Calculated properties

According to PET-MAD-S 1.6 (machine-learned potential), Zr3Hf3C4N2 (space group P321) has a transverse speed of sound in a polycrystal of 3.749 km/s and an elastic Debye temperature of 533.8 K. At the DFT (PBEsol) level, the (010) surface of TiSi (space group Cmmm) (6.2 Å film) shows a density of states within about 0.2 eV of the Fermi level of 0.736 states/eV per atom. According to DFT (PBE), neutral H in an interstitial position in rhodium dioxide (space group P42/mnm) (supercell of 24 atoms, under oxygen-rich conditions) has a defect formation energy of -0.62 eV. According to hybrid DFT (HSE06), a neutral Sc antisite on the Ga site (site 2 of 2) in AlGa2ScO6 (space group Cm) (30-atom host supercell) has a theoretical widest gap near the Fermi level of 5.398 eV and a theoretical gap between filled and empty levels of 5.398 eV. At the DFT (r2SCAN) level, a Ba-on-Na substitution (11-fold site) in Cd2Na5As3 (space group I4/mmm) (Ba doping level: 20%) shows a lattice constant a of 4.971 Å, a lattice constant c of 21.51 Å, a mean distance from the doped site to its 11 nearest neighbours of 3.409 Å and a change in volume per atom of 13.25 %. According to DFT (LDA), an ultrathin sheet of GeSb2SeTe3 (remark: doubtful) has an ionization potential of 5.17 eV. At the PW91 level, an ultrathin sheet of SnZrS4 (space group P2/m) (2-layer slab) shows an electron affinity of 6.52 eV. According to HSEsol, MgTe (space group Fm-3m) has a theoretical band gap of 1.07 eV. Experiment gives MgTe (phase not stated) a band gap of 3.5 eV (approximate). At the DFT (PBEsol) level, the neutral Zn vacancy in ZnMgO2 (space group C2/m) (48-atom host supercell) shows a mean outward shift of the defect site's first shell of neighbours of 0.135 Å and a largest shift of a host atom of 0.163 Å. At the DFT (r2SCAN) level, a neutral Li interstitial in SrCuO2 (space group Cmcm) (32-atom cell, from the pure elements) (remark: doubtful: it includes the strain energy of another functional's geometry) shows a defect formation energy of -0.77 eV. At the DFT (LDA) level, Li3Mo2AlO6 (space group C2/m) shows an energy of formation of -2.57 eV per atom. At the DFT (r2SCAN) level, a B-on-Al substitution (next to 1 Ag and 11 Al) in Al5Ag (space group P2/m) (substitution level 1/30) shows a density of states within about 0.4 eV of the Fermi level of 0.323 states/eV per atom. According to DFT (PBEsol), Co3Ta(0001) surface (space group R-3m) (10.3-Å-thick slab) has a surface energy of 2.93 J/m². At the PBE+D3(BJ) level, Zn3O2S(100) surface (space group Imm2) (5.2-Å-thick slab) shows an electron affinity of 4.03 eV. At the MACE-MPA-0 (machine-learned potential) level, a Cl-on-O substitution (site 4 of 4) in Zn3MgO4 (space group P3m1) (substitution level 1/16) shows a substitution energy of 2.13 eV. According to rev-vdW-DF2, GeBi2Te4 (space group R3m) has a volume of 32.6 Å³ per atom. In experiments on GeBi2Te4 (R-3m), the volume is 29.61 Å³/atom (diffraction).